Calculations on LiRbO [P63/mmc] with DFT-LDA yield an enthalpy of formation of -1.55 eV/atom. In experiments on Sn (I41/amd), the Poisson's ratio is 0.36, the longitudinal speed of sound is 3320 m/s (298 K, rolled) and the transverse speed of sound is 1594 m/s, or 1.594 km/s (293 K). In experiments on Sn (body-centred tetragonal, I41/amd), the Knoop hardness is 7 kgf/mm². Calculations on Sn [P63/mmc] with GGA-PBE yield an elastic tensor component C33 of 72.93 GPa, an elastic tensor component C44 of 18.35 GPa, a Poisson's ratio (Voigt–Reuss–Hill average) of 0.244, a Vickers hardness (empirical model) of 3.220 GPa, a polycrystalline longitudinal sound velocity of 3.451 km s⁻¹ and a transverse elastic wave velocity in the polycrystal of 2.009 km s⁻¹. With DFT-LDA, we obtain for Sn4SSe2Te [Pmm2] (biaxially strained by +2% in the (001) plane, cell otherwise fixed) an elastic strain energy of 8.289 meV/atom and a direction-averaged in-plane stress σ_ip (positive for tension) of 2.360 GPa. With GW (G0W0@PBE), we obtain for tetragonal TiPbO3 [P4mm] (ε_biax = -3.6% in the (001) plane) a calculated bandgap of 3.41 eV. Calculations on Ag2CaO2 [I41/amd] with r2SCAN meta-GGA yield a harmonic mean of the directional hole effective masses of 0.541 m0. Calculations on NiRu [R-3m] (ε_biax = +1.6% in the (0001) plane) with PET-OMat-S (machine-learned potential) yield an atomic volume of 12.7 Å³/atom. As measured, NbYO4 (fergusonite, tetragonal, I41/a) at ambient pressure has a density of 5.7 g/cm³ (natural mineral). Calculations on T-NbYO4 (pressurized to 5 GPa) with r2SCAN meta-GGA yield a volumetric mass density of 5.690 g/cm³, a ⟨d_NN⟩ of 1.944 angstrom and a minimum distance from Nb to any other atom of 1.871 angstrom. With GGA-PBE, we obtain for GeSi2 [I-4m2] a volumetric mass density of 3.332 g/cm³, a ⟨d_NN⟩ of 2.397 angstrom, a lattice parameter a of 3.926 angstrom, a lattice constant c of 16.65 angstrom and an average Ge-site bond length (4 nearest neighbors) of 2.416 angstrom.